Simulation summary

| Compound | Symmetry | experimental value | Method | Volume per atom [Å3/atom] |
|---|---|---|---|---|
| full-Heusler MnCo$_2$Ge | - | - | GGA-PBEsol | 11 |
| zinc-blende GaN | F-43m | GaN (P63mc): volume 11.52 Å³/atom (diffraction) | PBEsol+D3 | 11 |